Simulation summary

Within r2SCAN+D3(BJ), Bi2CN17 (P1) (close pair) is found to have a net spin moment of the cell of 2 μB and a largest spin moment on one atom of 0.493 μB.

Within HSE06 hybrid DFT, V substituting for Si (site 2 of 2) in SiO2 (C2/c) (1 in 18) is found to have a lattice constant a of 14.00 Å, a lattice constant b of 5.074 Å, a lattice constant c of 8.891 Å, a mean distance from the doped site to its 4 nearest neighbours of 1.762 Å and a change in volume per atom of 2.014 %.

Experiment gives Cu2SnS3 (Cc) an ionisation energy of 5.18 eV (powder, photoemission yield spectroscopy). Within r2SCAN meta-GGA, the (100) facet of Cu2SnS3 (Cmc21, orthorhombic) (11.4 Å thick layer) is found to have an ionization energy of 5.01 eV.

Within PET-OMat-S (machine-learned potential), AgFeRh4AlGa (I-4m2, tetragonal) is found to have a volume of 14.2 Å³/atom.

The (11-20) surface of FePt2Au (R-3m) (5.5 Å film) was studied in r2SCAN+rVV10 (remark: doubtful: it includes the strain energy of another functional's geometry), where its surface energy equals 2.16 J/m2.

Ca2PtAu (P4/mmm) was studied in DFT (PBEsol), where its density of states within about 0.4 eV of the Fermi level equals 0.427 states/eV per atom.

Within r2SCAN meta-GGA, the (100) surface of TlGaSe2 (I4/mcm) (8.0 Å film) is found to have an electron affinity of 4.90 eV.

Within OFR2, Ti3GaC (C2/m) (remark: doubtful: it includes the strain energy of another functional's geometry) is found to have an energy of formation of -0.68 eV/atom.

Within HSE06 hybrid DFT, a film, in (100) orientation, of ScGeO (about 7 Å thick, orientation given in the ordered crystal's axes, with bismuth in place of the outermost scandium) is found to have a calculated band gap of 0.00 eV.

Within PET-OMat-S (machine-learned potential), a Ti_Sc center in monoclinic Na3ScF6 (substituted fraction x = 1/4) is found to have a substitution energy of 2.23 eV.

A neutral V_O center (next to 3 Pt) in a sheet of MnPt3O8 (36 atoms per supercell) was studied in r2SCAN+rVV10 (remark: not the ground state), where its net spin moment of the cell equals 9 μB and its largest spin moment on one atom equals 2.752 μB.

Within r2SCAN+SOC, CaMgZn2Al2 (P-3m1, trigonal) is found to have a density of states within about 0.4 eV of the Fermi level of 0.348 states/eV per atom.

Within r2SCAN meta-GGA, MgBi2 (C2/m) is found to have a density of states within about 0.4 eV of the Fermi level of 0.415 states/eV per atom.

Within r2SCAN+SOC, a Sb_Sn center in Ba5In2Sn (Fmmm, orthorhombic) (substituted fraction x = 1/4) is found to have a density of states within about 0.4 eV of the Fermi level of 0.942 states/eV per atom.

Within PBEsol+SOC, the (100) facet of Fe5Ir (Cmmm, orthorhombic) (4.0 Å thick layer) is found to have a net moment of 2.35 μB/atom.

Within DFT (PBEsol), the (100) surface of Nb5Bi (Cmmm) (6.9 Å film) is found to have a surface energy of 1.94 J/m2.

La4Y4BiSb3 (I4mm) was studied in SevenNet-l3i5 (machine-learned potential), where its transverse speed of sound in a polycrystal equals 1.545 km/s and its elastic Debye temperature equals 164.6 K.

Within r2SCAN meta-GGA, a Ge_Ga center in ordered Sc0.75Ga0.25N (C2/m, monoclinic) (substituted fraction x = 1/4) is found to have a lattice constant a of 10.35 Å, a lattice constant b of 3.123 Å, a lattice constant c of 5.452 Å, a mean distance from the doped site to its 6 nearest neighbours of 2.124 Å and a change in volume per atom of -0.455 %.

Within DFT (PBEsol), a neutral V_Zn center (site 3 of 4) in Mg3ScZn8 (P3m1, trigonal) (pure-element reservoirs, 36-atom supercell) (remark: doubtful) is found to have a defect formation energy of 1.03 eV.

CrCoNiPt (Pmmm, orthorhombic) was studied in DFT (PBEsol) (remark: doubtful), where its density of states within about 0.4 eV of the Fermi level equals 1.198 states/eV per atom, its spin polarisation near the Fermi level equals 74.23 %, its shear modulus (Hill average) equals 134.9 GPa, its Young's modulus (Hill average) equals 337.8 GPa, its largest spin moment on one atom equals 2.262 μB and its energy of mixing from CrCoPt2 and CrCoNi2 in the P4/mmm structure equals -5.977 meV/atom.

Zr3CrO (Cmcm) was studied in r2SCAN meta-GGA, where its elastic Debye temperature equals 433.9 K.

A neutral V_Fe center (site 2 of 3) in Hf6Fe5Ni (Immm, orthorhombic) (24 atoms per supercell) was studied in HSEsol, where its density of states within about 0.4 eV of the Fermi level equals 0.389 states/eV per atom.

Within revM06, Cu2AlGaBr8 (C2) (remark: doubtful: it includes the strain energy of another functional's geometry) is found to have an energy of mixing from CuGaBr4 and CuAlBr4 in the I-4 structure of 0.096 meV/atom.

Within TM, a Pt_Cu center in Ag5Cu (P-3m1, trigonal) (substituted fraction x = 1/4) is found to have a density of states within about 0.4 eV of the Fermi level of 0.276 states/eV per atom.